Calculated properties

crystal & symmetry & system & functional & volume [Å³ per atom] & lab value \\
\hline
Zn2Cd4SeTe5 & P3m1 & -3% biaxial strain in the (0001) plane & DFT-HSE06 & 30.9 & - \\
orthorhombic As₄GaIn₃ & Pmm2 & - & WC & 27.3 & - \\
anatase (O₂Ti) & - & -0.8% uniaxial strain along [001] & DFT-r2SCAN & 11.4 & unstrained O2Ti (I41/amd): volume 11.36 Å³/atom (diffraction) \\
GeSi2 & Imma & -0.5% uniaxial strain along [010] & GFN1-xTB (tight binding) & 22.6 & - \\